Computed values

Formula, Space group, System, Functional, Remark, Result, experiment
Sc2NbAlB8(0001) surface, "P6/mmm, #191", -, the study of adsorption in the RPA (on RPBE's orbitals and structures), -, RPA energy of CO bound to a single surface atom minus that at its lowest-energy other site -0.25 eV, -
Rb3PSe4, "I-43m, #217", -, rev-vdW-DF2, -, E_f -0.84 eV atom⁻¹, -
YBi2O4I, "P4/mmm, #123", -, r²SCAN+rVV10, -, mean atomic volume 18.2 Å^3/atom, volume = 18.14 Å³/atom (diffraction)
BiInO4, "Cmmm, #65", -, r²SCAN+rVV10, -, total magnetic moment per atom 0.00 μB per atom, -
Zr2Ni3Al5, "R3m, #160", -, r²SCAN, -, density 5.58 g/cc; ΔE vs. competing phases 44 meV/atom; atomization energy per atom 4.97 eV atom⁻¹; N(EF) 0.44 per eV per atom, -
palladium monoselenide, "P4_2/mbc, #135", silver in an interstitial position (Ag_i), a hydrogen-like model (on r²SCAN's band mass), a hydrogen-like estimate, "donor transition level below the conduction band minimum 0.01 eV; trap depth of the deepest defect level, relative to the nearest band edge 0.01 eV", -
RbGd2Se6, "Immm, #71", -, r²SCAN, -, Wulff shape elongation 1.14; Wulff shape flatness 1.04; Wulff area fraction of the main facet family 34 %; Wulff-shape surface energy Σγ_hkl A_hkl/ΣA_hkl 0.26 J/m²; 5 nm particle formation energy -1.375 eV atom⁻¹; equilibrium crystal shape (ECS) sphericity Ψ 0.949, -
PrHgTl, "P-62m, #189", -, r²SCAN, 4f moments left out, total magnetic moment per atom 0.00 μB per atom, -
Re2FeSi, "Imm2, #44", -, r²SCAN, the magnetic order is undecided, total magnetic moment per atom 0.48 μB per atom, -
AgCd2InS4, "Cm, #8", -, r²SCAN, -, calculated energy band gap 0.59 eV, -
LiSc3Pt4, "Im-3m, #229", -, r²SCAN+rVV10, -, total magnetic moment per atom 0.00 μB per atom, -
trirutile magnesium antimonate(1 0 0) surface, -, -, r²SCAN, -, surface energy per unit area 1.47 J/m², -
Cs3CuS2, R-3c, (11-20) surface, r²SCAN+rVV10, -, surface energy per unit area 0.26 J/m², -
Nd2GaTe, "R-3m, #166", -, r²SCAN, 4f moments left out, total magnetic moment per atom 0.00 μB per atom, -
HfTi2C3, P-3m1, -, r²SCAN, -, modulus of rigidity (G) 189 GPa; modulus of elasticity 453 GPa, -
trisilver arsenate, "P-43n, #218", "neutral oxygen monovacancy (VO), O-rich", r²SCAN, -, formation enthalpy 1.76 eV, -
Ba2GdMoO6, I4/m, -, HSE, -, calculated energy band gap 0.84 eV, -
MnZnBi(0 0 1) surface, "P2_1/m, #11", -, RPBE, -, Ead of O using RPBE 1.04 eV, -
ordered TbSe0.5S0.5(01-12) surface, "R3m, #160", -, RPBE, -, Ead of H using RPBE -0.75 eV; *NH2 adsorption energy ΔE from RPBE -1.41 eV; H adsorption energy minus NH2 adsorption energy (RPBE) 0.66 eV, -
FePd8(3 0 1) surface, "I4/mmm, #139", -, r²SCAN, on (301), r2SCAN H2S(g) dissociative chemisorption barrier 0.00 eV, -
CaZrV2O8, I-4, -, "r²SCAN, from the elastic constants", -, longitudinal sound velocity vl (polycrystalline average) 7.34 km s⁻¹; S-wave velocity VS of the polycrystalline aggregate 3.73 km s⁻¹; Debye temperature θD calculated from elastic constants 551 K, -
ScPd2In4(1 1 2) surface, "P4/mmm, #123", -, r²SCAN, -, WF 4.18 eV, -
GdIrCu, Pnma, -, r²SCAN, -, modulus of rigidity (G) 31 GPa; modulus of elasticity 86 GPa, -
Sr2ZnAsP, Pmmn, -, HSE, -, calculated energy band gap 0.78 eV, -
Ca2Mg2P3, "C2/m, #12", -, r²SCAN, -, mean atomic volume 21.7 Å^3/atom, -
ordered InAs0.25P0.75(1 0 0) surface, "P-43m, #215", -, r²SCAN, -, surface energy per unit area 0.87 J/m², -
ordered Ba2Sn0.5Si0.5S4, "Pmc2_1, #26", -, HSE, -, calculated smallest valence-to-conduction band separation at the same k-point 3.27 eV, -
Tb2Cu3Ga5(1 0 3) surface, "P-4m2, #115", -, the study of adsorption in HSE06+D4 (starting from r²SCAN's structures), on one of two sides that nearly tie, S adsorption energy (HSE06+D4) -2.35 eV, -
Ca3Ta2O8, "I4_1/a, #88", carbon in an interstitial position (C_i), the study of a defect in DD-RSH-CAM (with r²SCAN's lattice and size correction), -, DD-RSH-CAM donor ionization energy 2.64 eV; deepest defect level from the nearest band edge (DD-RSH-CAM) 3.61 eV, -
La24Ti11SnO60, Pm, -, r²SCAN, -, mean atomic volume 15.6 Å^3/atom, -
ordered ZnSn0.5Ge0.5As2, "I-4, #82", -, HSE, -, calculated smallest valence-to-conduction band separation at the same k-point 0.83 eV; bandgap calculated with spin–orbit coupling (SOC) 0.72 eV; density 5.35 g/cc; ΔE vs. competing phases 5 meV/atom, -
Bi8Se3, "R-3m, #166", neutral bismuth monovacancy (VBi), r²SCAN+rVV10, -, vacancy-induced change in total magnetic moment 0.00 Bohr magnetons, -